We ran SevenNet-l3i5 (machine-learned potential) on In₂AsSb (P3m1) and found that its volume is 33 Å³ per atom.

We ran PET-MAD-S 1.6 (machine-learned potential) on ZrTi₂N₃ (P3̄m1) and found that its volume is 10 Å³ per atom.

We ran DFT-PBEsol on BaSnGe₃O₉ (P6̄c2) ((101̄0) in-plane biaxial strain of +3.6%) and found that its volume is 16 Å³ per atom. Experiment gives unstrained BaSnGe3O9 (P-6c2) a volume of 15.04 Å³/atom (diffraction).

When MoReSe4 (P-6m2) is calculated with rev-vdW-DF2, the volume is 20 Å³ per atom.